DFT results

r2SCAN+rVV10 gives Cu2HgGeTeS3 (Cm) a modulus of rigidity of 25 GPa and a Young's modulus of 68 GPa.
r2SCAN+U+rVV10 predicts that the (110) facet of popovite (Cu5O2(AsO4)2) has a surface energy γ of 0.8 J/m².
r2SCAN gives Na3InO3 (P21/c) a modulus of rigidity of 24 GPa and a Young's modulus of 61 GPa.
r2SCAN predicts that LuIn2 (Cmmm) has a net magnetization of 0.0 μB/atom.
G₀W₀@r2SCAN, before the exciton predicts that RbK3(SeO3)2 (P-3) has a calculated G₀W₀ quasiparticle gap (excitonic effects neglected) of 7.38 eV.
r2SCANh gives SiTe8Se7O32 (P1) a calculated Eg (with SOC) of 4.13 eV, a mass density of 4.63 g/cc and a ΔE vs. competing phases of 58 meV per atom.
HSE06 gives calciotantite (CaTa4O11) a calculated minimum direct band gap of 5.22 eV and a calculated Eg (with SOC) of 4.93 eV. Measurements on it find a band gap of 4.5 eV (optical transmission) and a band gap of 4.4 eV (powder).
r2SCAN predicts that Hf3P2 (Pnma) has a net magnetization of 0.0 μB/atom.
r2SCAN gives TiZn2Ga (P4/mmm) a V/N of 15 Å³/atom.
r2SCAN predicts that Mn4FeGe (Cm) has an E_f of -0.1 eV per atom.
r2SCAN gives MgCdZn2S4(001) (I-42m) a surface energy γ of 0.7 J/m².
r2SCAN predicts that a Ni interstitial defect in rutile TiO2 (remark: may include the filling of a band) has a single-atom nickel binding energy in the host of -2.00 eV.
r2SCAN gives Ti5Te4(110) (I4/m) an Ead (intact NH3, r2SCAN) of -1.07 eV.
r2SCAN gives Ca7TiSn4Se16 (C2/m) a maximum magnetic moment on an individual atom of 0.96 Bohr magnetons, a saturation magnetic polarisation Js of 0.00 T and an energy change from FM to the most stable non-FM ordering of -20 meV per magnetic atom.
HSE06 gives orthorhombic GdMnO3 a calculated VBM–CBM gap of 1.8 eV. When GdMnO3 (Pnma) is measured, the band gap is 1.2 eV (UV-visible absorption).
PBEsol gives SnV4O12 (C2/c) a modulus of rigidity of 44 GPa and a Young's modulus of 107 GPa.
r2SCAN predicts that ZrCuSiAs-type LaZnAsO has an E_f of -2.1 eV per atom.
r2SCAN gives the (31-42) surface of Sr6P3N (R-3) a surface energy γ of 0.6 J/m².
r2SCAN predicts that MnNi4Zn3 (P4/mmm) has a net magnetization of 0.6 μB/atom.
PBEsol gives Fe2Al3 (I4/mmm) an E_surf for the lowest-energy termination of the most easily formed face of 1.28 J/m² and a work function ϕ of the energetically favoured termination of the easiest-to-form crystal face of 3.24 eV.
r2SCAN+U gives spinel MgCr2O4 a calculated VBM–CBM gap of 3.2 eV. In experiments on MgCr2O4 (Fd-3m), the optical gap is 1.95 eV (nanostructure, diffuse reflectance).
r2SCAN predicts that Al3Si (Pm-3m) has an E_f of 0.2 eV per atom.
r2SCAN predicts that Hf6CO(10-10) (P-31c) has a surface energy γ of 1.9 J/m².
r2SCAN gives a N interstitial defect in HfTa2C2 (Immm) a single-atom nitrogen binding energy in the host of 2.76 eV, an excess volume of the cell with one added N atom over the pristine cell of -1.7 Å³ and a change in total cell magnetisation on addition of one nitrogen atom of 0.00 Bohr magnetons.